DFT results

optB88-vdW//rev-vdW-DF2 predicts that SiH3Cl/CoSi2(111) (Si-terminated) (remark: the same calculation in rev-vdW-DF2 missed its lab check on binding energies) has a free energy of adsorption with harmonic vibrational contributions at 200 °C and 10 Pa of 0.72 eV, a free energy of adsorption with harmonic vibrational contributions at 300 °C and 10 Pa of 0.93 eV and a free energy of adsorption with harmonic vibrational contributions at 400 °C and 10 Pa of 1.14 eV.
ωB97X-D3(BJ) predicts that the reactant complex of the gas-phase reaction Al(CH3CH(CH3)O)(CH3)2 + cyclo[NHSiH2NHSiH2] → Al(NHSiH2NHSiH2OCH(CH3)2)(CH3)2 (singlet; second reactant: a molecular model of a silazane ring of two Si; surface modeled: silicon nitride) has an Al-O internuclear distance for the bond broken in going from reactants to products of 1.75 Å, a Mayer bond order for the aluminum–oxygen bond that undergoes cleavage in the reaction of 0.94, a Si-N internuclear distance for the bond broken in going from reactants to products of 1.80 Å, a Mayer bond order for the silicon–nitrogen bond that undergoes cleavage in the reaction of 0.90, an Al–N distance (bond formed in the reaction) of 2.02 Å and a Mayer bond order (MBO) of the Al–N bond created during the reaction of 0.51.
r2SCAN+rVV10 predicts that a free-standing (-101) slab of monoclinic (P21/c) ZrO2 with 8 cation layers (pristine surface) (remark: not checked against measurements) has an avg. bond length (cation layer no. 1 from the surface, top/bottom avg.) of 2.044 Å, an avg. bond length (cation layer no. 2 from the surface, top/bottom avg.) of 2.140 Å, an avg. bond length (cation layer no. 3 from the surface, top/bottom avg.) of 2.162 Å and an avg. bond length (cation layer no. 4 from the surface, top/bottom avg.) of 2.141 Å.
RPBE//rev-vdW-DF2 gives the reaction Si3H8* → SiH3SiH2SiH2* + H* on Si-terminated MnP-type RhSi(011) (axes b < a < c) (remark: not checked against measurements) a reaction energy with each species adsorbed separately of -1.07 eV.
harmonic transition-state theory on rev-vdW-DF2 predicts that the surface reaction MoI4_ads + H_ads → MoI3_ads + HI_ads on Si-terminated Mo5Si3(110) (remark: this method missed its lab check on barriers; only an estimate, as no saddle converged) has a log10 of the forward reaction rate per site in s⁻¹ at unit coverages and 200 °C of -1.4, a log10 of the forward reaction rate per site in s⁻¹ at unit coverages and 300 °C of 1.0, a log10 of the forward reaction rate per site in s⁻¹ at unit coverages and 400 °C of 2.8 and a log10 of the reverse rate constant in s⁻¹ at 300 °C, per site at unit coverages of -2.2.
PBEsol predicts that orthorhombic TaPd2 (space group Immm) (lattice constants ordered as a < b < c) has a cell parameter a of 2.848 Å, a length of lattice vector b of 3.840 Å and a unit cell dimension c of 8.380 Å. In experiments on TaPd2 (Immm), a = 2.896, b = 3.79, c = 8.397 Å (diffraction, on the paper's own axes).
LAK on r2SCAN geometries gives a Zn atom (bonded to 4 O; 3.02 Å from the defect) at interstitial H (charge +1; as a hydroxyl; nearest metals In at 2.8 Å, Zn at 2.9 Å, In at 3.0 Å, Zn at 3.0 Å and In at 3.1 Å) in amorphous InGaZnO4 with a low mass density of 5.24 g cm⁻³ (remark: such values missed their lab check; a learned potential made the glass; includes a lasting rearrangement of the glass) an electric quadrupole interaction constant C_Q(⁶⁷Zn) of 30.8 MHz.
RPBE on r2SCAN geometries gives Ge_Cu at the unstable stacking fault along the 1/2[1-10] slip path on (110) in cubic copper (space group Fm-3m) (remark: not checked against measurements) an E_seg at the site nearest the fault plane, negative for binding of -0.218 eV.
a collision-limit estimate on ωB97M-V//PBE0-D3(BJ) predicts that the gas-phase reaction MoO2Cl2(NH2Me) → MoO2Cl2 + MeNH2 (remark: not checked against measurements) has a common logarithm of an upper bound on the high-pressure-limit rate constant in s⁻¹ at 200 °C of 9.3, a common logarithm of an upper bound on the high-pressure-limit rate constant in s⁻¹ at 300 °C of 10.9 and a common logarithm of an upper bound on the high-pressure-limit rate constant in s⁻¹ at 400 °C of 12.0.
PBEsol ΔSCF on r2SCAN+rVV10 geometries predicts that a surface Si atom (bonded to 3 O, and to O of the adsorbate; 1.0 Å below the adsorbate-free surface's top heavy atom) beside reacted HCHO (turned into CH3O2 (with OH from the slab, on Si)) on α-quartz SiO2(0001) with 9.7 geminal silanols per nm² (coverage 0.70 per nm²) (remark: its lab check passed, but had no case like this; other products may be lower) has a Si 2p3/2 binding energy (referenced to the vacuum level of the adsorbate-free surface, calibrated to one measured line) of 108.41 eV and a ΔBE(Si 2p3/2) vs. the substrate peak of -0.03 eV.
r2SCAN+rVV10 gives benzene adsorbed on bare Co(0001) (1.19 intact molecules per nm²) a shortest bond from adsorbate C to surface Co of 2.01 Å, a largest adsorption-induced change in C-C bond length of 0.048 Å and a largest C-H bond length change upon adsorption of 0.010 Å.
r2SCAN + Boltzmann transport with a constant mean free path gives tetragonal Zr9Ni11 (space group I4/m) (r²SCAN geometry) (remark: this method missed its lab check; the bands' parts of the mean Hall coefficient nearly cancel, so unequal scattering could change even its sign) an apparent Hall density at T = 295 K based on the magnitude of the average RH of 1.25 ×10²² cm⁻³ and a Hall mobility per nm of mean free path at 295 K of 1.96 cm²/Vs.
HSE06 on r2SCAN geometries gives an In atom (bonded to 6 O at 2.10 to 2.27 Å) in In-Ga-Zn oxide (amorphous, 3:2:1 metal atomic ratio) (sample 1, generated by quenching, no defect introduced) (remark: such values missed their lab check, which had only other elements; a learned potential made the glass) a ¹¹⁵In NQCC (C_Q) of 149 MHz.
PBE0-D3(BJ) gives the gas-phase reaction PH2(iPr) → PH + C3H8 (remark: not checked against measurements) a molar enthalpy of reaction, Δ_rH_m, at 298 K of 194.1 kJ mol⁻¹ and an entropy change of the reaction at 298 K and 1 bar of 141 J/(mol K).
HISS gives one N atom replacing one O atom in a-In2O3 (site: O, original bonds: O–In 2.09 Å, O–In 2.14 Å, O–In 2.17 Å) (remark: a learned potential made the glass; not checked against measurements, and a related check on crystals missed; one site in one model) an Ec − ε(1-/1+) of 0.24 eV and an ε(1-/1+) − Ev of 2.65 eV.
r2SCAN-D4/SMD//B3LYP-D4 predicts that the aqueous cleavage of the Mo-O bond of MoO2(OH)-OMoO2OH (a cluster model of MoO3) by HF2⁻ with NH4⁺ (3 further explicit waters, etchant at 1 mol/L, its parts already together, a path on which the metal first binds the new group) (remark: this method missed its lab check; in ωB97M-V/SMD it lies below a neighboring minimum, so is no barrier from that side; includes the metal's uptake of water; the metal may hold too few waters; forms with a further bridge, which can be much lower, were left out) has a Gibbs free energy of TS2 (Mo–O bond cleavage with 2 H transfers) relative to the separated reactants at 25 °C of -11.8 kJ mol⁻¹.